{"formula": "ZrTi₂O₆", "sg": "I4̄2d, no. 122", "xc": "r²SCAN", "remark": "without LO-TO splitting", "maximum zone-center phonon frequency (no LO-TO splitting) [cm^-1]": 807}
{"formula": "niobium pentoxide", "sg": "C2, no. 5", "measured": "Nb2O5 (H, P2/m): highest zone-centre phonon = 995 cm⁻¹ (298 K)", "xc": "r²SCAN", "remark": "without LO-TO splitting", "maximum zone-center phonon frequency (no LO-TO splitting) [cm^-1]": 1002}
{"formula": "KTlCl4", "sg": "I41/a", "xc": "r2SCAN+rVV10", "remark": "without LO-TO splitting", "maximum zone-center phonon frequency (no LO-TO splitting) [cm^-1]": 285}
{"formula": "indium monosulfide", "sg": "I4/mmm, no. 139", "measured": "InS (Pnnm): highest zone-centre phonon = 317.6 cm⁻¹ (single crystal, 300 K, Raman scattering)", "xc": "r²SCAN", "remark": "without LO-TO splitting", "maximum zone-center phonon frequency (no LO-TO splitting) [cm^-1]": 300}
{"formula": "ZnAl₂SiP₄", "sg": "Pc, no. 7", "xc": "r2SCAN+rVV10", "remark": "without LO-TO splitting", "maximum zone-center phonon frequency (no LO-TO splitting) [cm^-1]": 491}
{"formula": "TlBaInF6", "sg": "F-43m", "xc": "HSE06", "remark": "without LO-TO splitting", "maximum zone-center phonon frequency (no LO-TO splitting) [cm^-1]": 512}
{"formula": "CaHfF₆", "sg": "Fm3̄m, no. 225", "xc": "r²SCAN", "remark": "without LO-TO splitting", "maximum zone-center phonon frequency (no LO-TO splitting) [cm^-1]": 641}
{"formula": "K₃Ba₃AsP₂", "sg": "P6̄2m, no. 189", "xc": "r2SCAN+rVV10", "remark": "without LO-TO splitting", "maximum zone-center phonon frequency (no LO-TO splitting) [cm^-1]": 209}
{"formula": "orthorhombic lithium orthothiostannate", "xc": "r²SCAN", "remark": "without LO-TO splitting", "maximum zone-center phonon frequency (no LO-TO splitting) [cm^-1]": 469}
{"formula": "PbLaO₂I", "sg": "Cmcm, no. 63", "xc": "HSE06", "remark": "without LO-TO splitting", "maximum zone-center phonon frequency (no LO-TO splitting) [cm^-1]": 525}
{"formula": "BaPb₂IF₅", "sg": "P4/nmm, no. 129", "xc": "r²SCAN", "remark": "without LO-TO splitting", "maximum zone-center phonon frequency (no LO-TO splitting) [cm^-1]": 372}
{"formula": "PbBe2(PO4)2", "sg": "P21/c", "xc": "r2SCAN+rVV10", "remark": "without LO-TO splitting", "maximum zone-center phonon frequency (no LO-TO splitting) [cm^-1]": 1191}